Calculated properties

In experiments on unstrained GeO2 (P42/mnm), the electronic permittivity is 4.4 (along c). In experiments on unstrained GeO2 (hexagonal, P3121), the refractive index is 1.71 and the size of the birefringence is 0.04.
Q: What does DFT-PBE give for α-quartz germania (+1.2% (0001) biaxial strain)?
A: The minimum optical phonon frequency ω_min at the Γ point (imaginary modes negative) is 106.2 1/cm, the mean high-frequency relative permittivity is 3.096, the directionally averaged long-wavelength refractive index is 1.759 and the birefringence (n_e − n_o) is 0.023.

Q: What does PET-MAD-S 1.6+D3(BJ) (machine-learned potential) give for ordered GaTe0.25Se0.75 (P3m1)?
A: The minimum optical phonon frequency ω_min at the Γ point (imaginary modes negative) is 18.61 1/cm.